Simulation summary

We ran HSE on tetragonal CaRu2Ga2C (No. 123) and found that its computed Eg is 0.0 eV.

We ran r²SCAN on orthorhombic Ag5SbS4Br2 (No. 38) and found that its computed Eg is 1.0 eV.

We ran r²SCAN on tetragonal ZrTiIn2 (No. 123) and found that its computed Eg is 0.0 eV.

When MgV4O10 (P-1) is calculated with HSE, the computed Eg is 3.1 eV.

We ran HSE on monoclinic Ba3CuNb2O9 (No. 12) and found that its computed Eg is 3.5 eV.

We ran r2SCAN+rVV10 on orthorhombic UTeSe (No. 62) and found that its computed Eg is 0.0 eV.

When monoclinic AgFeCl5 (No. 15) is calculated with HSE, the computed Eg is 1.0 eV.

We ran HSE on triclinic Na2Pd3O7 (No. 2) and found that its computed Eg is 2.7 eV.

When cubic Rb4Mn3SnCl12 (No. 229) is calculated with HSE, the computed Eg is 3.7 eV.

We ran r2SCAN+rVV10 on monoclinic C13H20O4 (No. 5) and found that its computed Eg is 5.2 eV.

When tetragonal MnNi5Si (No. 123) is calculated with r²SCAN, the computed Eg is 0.0 eV.

When trigonal Cs2LaTa6O3Br15 (No. 163) is calculated with HSE, the computed Eg is 2.1 eV.

We ran HSE on BaZn(CN2)2 (Pbca) and found that its computed Eg is 5.0 eV.

We ran HSE on Ag2TeS (C2) and found that its computed Eg is 0.0 eV.

When CLYC (Cs2LiYCl6) is calculated with HSE, the computed Eg is 6.3 eV. Experimentally, it has a band gap of 7.5 eV (estimate from optical spectroscopy).

When monoclinic Ca2ZnBiAs (No. 11) is calculated with HSE, the computed Eg is 0.7 eV.

When tetragonal AgScTe2 (No. 113) is calculated with HSE, the computed Eg is 1.0 eV.

When triclinic C8H32Mg2N2O24 (No. 2) is calculated with r2SCAN+rVV10, the computed Eg is 3.1 eV.

We ran HSE on CsYCdTe3 (Cmcm) and found that its computed Eg is 2.2 eV.

When tetragonal Ti4ON (No. 109) is calculated with HSE, the computed Eg is 0.0 eV.

We ran HSE on monoclinic Tl2MnNp2Se6 (No. 12) and found that its computed Eg is 1.6 eV.

When tetragonal Ag5AuF8 (No. 82) is calculated with r²SCAN, the computed Eg is 0.5 eV.

We ran r2SCAN+rVV10 on rhombohedral Y8NiTe4Se3 (No. 166) and found that its computed Eg is 0.0 eV.

When tetragonal Sr2GdRuO6 (No. 87) is calculated with HSE, the computed Eg is 2.3 eV.